First-principles data

Q: What does r2SCAN+D3(BJ) give for triclinic C10H12O8 [No. 2] (external pressure of 4 GPa)?
A: The calculated smallest direct gap is 3.211 eV.

Q: What does DFT-HSE06 give for trigonal Zn8S5Se2Te [No. 156] (+1.5% (0001) biaxial strain, out-of-plane dimension fixed)?
A: The calculated smallest direct gap is 1.199 eV and the median optical transition energy E_med is 6.623 eV.

Q: What does DFT-HSE06 give for tetragonal strontium orthostannate [No. 138] (+2.4% (001) biaxial strain)?
A: The calculated smallest direct gap is 4.333 eV.
Experimentally, unstrained Sr2SnO4 (Cmce) has an optical gap of 4.6 eV (roughly, at an unstated temperature, by optical absorption).

Q: What does DFT-HSE06 give for orthorhombic ordered SnS0.5Te0.5 [No. 38] (at the lattice parameters of Pb2STe)?
A: The calculated smallest direct gap is 0.901 eV.

Q: What does HSEsol give for Sr2ScBiO6 [Fm-3m]?
A: The calculated smallest direct gap is 4.171 eV.

Q: What does DFT-PBEsol give for ZnO [R3m] (-1% biaxial strain in the (10-10) plane)?
A: The calculated smallest direct gap is 0.618 eV.
Experimentally, unstrained ZnO (P63mc) has a band gap of 3.2 eV (300 K).

Task: estimate the DFT-HSE06 result for trigonal CdHgSSe [No. 156] (-1.6% (0001) biaxial strain).
Answer: calculated smallest direct gap 0.724 eV

Task: estimate the DFT-HSE06 result for tetragonal Na2InH5 [No. 123].
Answer: calculated smallest direct gap 1.720 eV and hole effective mass (harmonic mean over directions) 0.706 m₀

Task: estimate the DFT-HSE06 result for orthorhombic InAl4NAs4 [No. 44].
Answer: calculated smallest direct gap 1.063 eV

Task: estimate the DFT-HSE06 result for orthorhombic BaPbTi2O6 [No. 38] (external pressure of 10 GPa).
Answer: calculated smallest direct gap 3.276 eV

Task: estimate the DFT-HSE06 result for cubic Cs2KSbF6 [No. 225].
Answer: calculated smallest direct gap 5.476 eV and median optical transition energy E_med 13.42 eV

Q: What does DD-RSH-CAM give for monoclinic tantalum pentoxide [No. 12] (-1.5% (010) biaxial strain)?
A: The calculated smallest direct gap is 6.380 eV.
Measurements on unstrained Ta2O5 (Amm2) find a band gap of 4.0 eV (powder, diffuse reflectance).